formula & space group & case & functional & cell volume per atom [Å^3/atom] & observed \\
\hline
NiCoZr2Si2 & C2/m & +1.5% strain applied along the [100] axis & DFT-HSE06 & 14.7 & - \\
cesium lead bromide & Cmcm & -2% strain applied along the [100] axis & DFT-HSE06 & 39.6 & unstrained CsPbBr3 (Pnma): volume = 39.83 Å³/atom (diffraction) \\
C3H9Br2IS & C2/c & under an applied pressure of 2 GPa & DFT-r2SCAN & 13.2 & C3H9Br2IS (C2/c) at ambient pressure: volume = 15.46 Å³/atom (293 K, diffraction) \\
NbMnSr2O6 & I4/m & - & DFT-PBEsol & 12.2 & - \\
AlRuMnTi & F-43m & AFM ↑↑↓↓ & DFT-PBEsol & 13.3 & - \\
Ag2CoMgCs2S4 & C222 & - & DFT-r2SCAN & 26.7 & - \\
Bi3Sn4In4Sb & P-43m & under an applied pressure of 1.5 GPa & PET-OMat-S (machine-learned potential) & 33.4 & - \\
Ni2CoRuSi8 & R-3m & under an applied pressure of 6 GPa & GFN1-xTB (tight binding) & 14.2 & - \\
C6H16Al2Cl4N2 & P-1 & under an applied pressure of 1.5 GPa & PET-OMAD-S+D3(BJ) (machine-learned potential) & 9.8 & - \\
CdSeO4 & Cmcm & - & DFT-r2SCAN & 14.3 & - \\
sanmartinite (zinc tungstate) & - & under an applied pressure of 10 GPa & DFT-PBEsol & 10.4 & ZnWO4 (P2/c) at ambient pressure: volume = 11.03 Å³/atom (diffraction) \\
Mo3Nb2Ti & Cmmm & biaxial ε_∥ = -0.75%, (010) plane & DFT-PBEsol & 15.9 & - \\
vanadium diselenide & P6_3mc & - & r2SCAN+D3(BJ) & 20.3 & - \\
NiPd2Si4 & C2/m & -0.8% strain applied along the [100] axis & DFT-r2SCAN & 14.8 & - \\
SnPt4Sc5 & P4/mmm & +2.4% strain applied along the [100] axis & MACE-MPA-0 (machine-learned potential) & 19.1 & - \\
carbon dioxide & R-3c & - & BLYP+D3 & 13.4 & CO2 (Pa-3): volume = 14.82 Å³/atom (150 K, diffraction) \\